First-principles data

Task: estimate the r²SCAN-L result for bcc elemental chromium.
Answer: atomic volume 11.3 A^3/atom
Experiment gives Cr (Im-3m) a volume of 11.99 Å³/atom (diffraction).

Q: What does HSE give for Zr3TiNb2Ge4 in Amm2?
A: The mean density of states in a window of roughly ±0.2 eV centred on EF is 0.347 states/eV per atom.

Task: estimate the GGA-PBEsol result for Ba3Ga4Ge2 in C2/m.
Answer: atomic volume 27.5 A^3/atom

Q: What does r²SCAN give for YLuAl2O6 in P-3m1 (+1% strain applied along the [1-100] axis)?
A: The effective mass of electrons is 0.40 m_0.

Task: estimate the GFN1-xTB (tight binding) result for wurtzite gallium monoarsenide in P63mc (-3% (11-20) biaxial strain).
Answer: atomic volume 23.2 A^3/atom
Experimentally, unstrained GaAs (F-43m) has a volume of 22.59 Å³/atom (diffraction).

Q: What does r²SCAN give for SnPb5SeTe5 in Pm?
A: The ⟨dNN⟩ (Pb site, 6-fold coordination) is 3.244 Å.

Task: estimate the DFT-LDA result for ScZn4As2 in P42/mnm (remark: doubtful: it includes the strain energy of another functional's geometry).
Answer: formation energy -0.10 eV per atom

Q: What does BEEF-vdW give for Ba4PtLi in C2/m?
A: The mean density of states in a window of roughly ±0.2 eV centred on EF is 0.870 states/eV per atom.